[CAM-B3LYP] Ba3MgTa2O9 [P-3m1], on the r2SCAN structure: calculated minimum direct energy gap = 8.21 eV
[HSE06+D3] CsLiSO4 [Pnma]: calculated minimum direct energy gap = 7.30 eV
[BEEF-vdW] Ba3Gd2P4S16 [Pbcn]: calculated minimum direct energy gap = 1.25 eV
[r²SCANh] I4STl6 [P4/mnc], r2SCAN+rVV10 optimized structure: calculated minimum direct energy gap = 2.22 eV; vs measured: band gap 2.04 eV (direct)
[B3LYP] BaMn2As2 (barium manganese arsenide) [I4/mmm]: calculated minimum direct energy gap = 1.89 eV
[evGW0] BaHgSe2 (barium mercury selenide) [Pmc21], r2SCAN+rVV10 optimized structure: calculated minimum direct energy gap = 2.03 eV; vs measured: band gap 1.56 eV (optical diffuse reflectance spectroscopy)
[DD-RSH-CAM] Ba2SmInTe5 [Cmc21], on the r2SCAN+rVV10 structure (remark: 4f levels left out): calculated minimum direct energy gap = 1.60 eV
[HSE06] Li2ZnGe (lithium zinc germanide) [F-43m]: calculated minimum direct energy gap = 1.25 eV
[HSE06 with spin-orbit coupling] RbPb2Cl5 (rubidium lead chloride) [P21/c], r2SCAN+rVV10 optimized structure: calculated minimum direct energy gap = 4.09 eV; vs measured: band gap 4.83 eV (monoclinic)
[PBE+D3] B1 ClLi: calculated minimum direct energy gap = 6.65 eV; vs measured: band gap 9.5 eV (approximate, exciton absorption not clearly separated, optical absorption)
[HSEsol] DyFeO3 [Pnma] (remark: 4f levels left out): calculated minimum direct energy gap = 3.52 eV; vs measured: DyFeO3 (Pnma): band gap 2.1 eV (nanostructure)
[r²SCAN0] tetragonal InTe2Tl, r2SCAN+rVV10 optimized structure: calculated minimum direct energy gap = 1.92 eV
[G0W0@PBE] Tm2CdS4 [Fd-3m], on the r2SCAN structure (remark: 4f levels left out): calculated minimum direct energy gap = 2.45 eV; vs measured: band gap 2.4 eV (spinel)
[PBE+D3] zircon GdO4V: calculated minimum direct energy gap = 2.97 eV
[HSEsol] delafossite CuInO2: calculated minimum direct energy gap = 2.72 eV
[HSEsol] BiCuOSe [P4/nmm]: calculated minimum direct energy gap = 1.29 eV
[DD-r²SCANH with spin-orbit coupling] calcite-type BGaO3, geometry optimized with r2SCAN: calculated minimum direct energy gap = 7.92 eV
[HSE06+D3] AuCl3 (gold chloride) [P21/c]: calculated minimum direct energy gap = 2.59 eV
[HSE06+D3] B2 ClTl (remark: D3 may have made this false): calculated minimum direct energy gap = 2.73 eV; vs measured: smallest direct gap 3.41 eV (CsCl structure, 4.2 K, X6+ to X6-)
[vdW-DF-cx] β-FeNaO2: calculated minimum direct energy gap = 1.59 eV
[r²SCAN0] phenacite-type Li2O4W: calculated minimum direct energy gap = 8.07 eV
[revTPSS] aluminate sodalite Al6Ca4O16W [I-43m]: calculated minimum direct energy gap = 4.21 eV
[HSE06] Ba4Ru3O10 [Cmce]: calculated minimum direct energy gap = 1.64 eV
[B3LYP] Tb4GaSbS9 [Aea2], on the r2SCAN structure (remark: 4f levels left out): calculated minimum direct energy gap = 3.58 eV; vs measured: band gap 2.44 eV (orthorhombic)